Simulation summary

WHfCSi (R3m, no. 160), under an applied pressure of 5 GPa; LDA; average band velocity magnitude at EF 3.605 10⁵ m/s
Li₆UO₆ (hexalithium uranate) (R-3m, no. 166), +2% (0001) biaxial strain; PBEsol; volume per atom 11.7 A^3/atom; vs expt.: unstrained Li6UO6 (R-3m): volume 11.35 Å³/atom (diffraction)
Xe (xenon) (P6₃/mmc, no. 194); MS0; theoretical E_gap 7.06 eV; vs expt.: Xe (Fm-3m): optical gap 8.36 eV (n=1 exciton in VUV absorption)
YbCl₂ (ytterbium(II) chloride) (P-3m1, no. 164); rev-vdW-DF2 (remark: 4f levels left out); direction-averaged hole mass mh (harmonic mean) 1.483 m0
Co₂Ta (Fd-3m, no. 227), +1.5% (001) biaxial strain; MS0 (remark: doubtful); volume per atom 12.8 A^3/atom; vs expt.: unstrained Co2Ta (Fd-3m): volume 12.59 Å³/atom (diffraction)
Ba2UAg2S5 (C2/m); PET-OMat-S+D3(BJ) (machine-learned potential) (remark: without LO-TO splitting); maximum zone-center phonon frequency (no LO-TO splitting) 303 cm⁻¹
NiSiP₂ (P-4m2, no. 115), +1% (001) biaxial strain; MACE-MPA-0 (machine-learned potential); volume per atom 17.0 A^3/atom
Rb4NaH5 (R-3m); r2SCAN; formation energy per atom -0.23 eV/atom
Ac₂MgO₄ (I4/mmm, no. 139); N12; direction-averaged hole mass mh (harmonic mean) 1.559 m0; Hill-averaged shear modulus GH 80.82 GPa; Hill-averaged Young's modulus 203.8 GPa; elastic stiffness constant C11 255.9 GPa; elastic stiffness constant C12 66.38 GPa
Cu₂CaO₃ (Cmmm, no. 65); HSE06; theoretical E_gap 0.00 eV
CdNaI₃ (R-3, no. 148), +1% (0001) biaxial strain; GLLB-SC (remark: doubtful); direction-averaged hole mass mh (harmonic mean) 1.159 m0
Cu2TiF6 (P-31m); PBEsol (remark: doubtful); static k value 16.6
Ti₁₀ON (P-1, no. 2), +2% [001] uniaxial strain; r2SCAN; longest Ti bond length in the first coordination shell 2.113 Å; average lateral strain -0.594 %
ZnCa₄O₅ (I4, no. 79), +1.5% (001) biaxial strain, out-of-plane dimension fixed; rigid-ion Morse (force field); strain energy per atom 5.374 meV atom⁻¹; average in-plane normal stress (+ tensile, − compressive) 4.258 GPa
IrCuAl (Imma); r2SCAN; average DOS within approximately ±0.2 eV of the Fermi level 0.404 states/eV per atom
Ru3WGe4 (R3); HSE06 (remark: doubtful: it includes the strain energy of another functional's geometry); formation energy per atom -0.24 eV/atom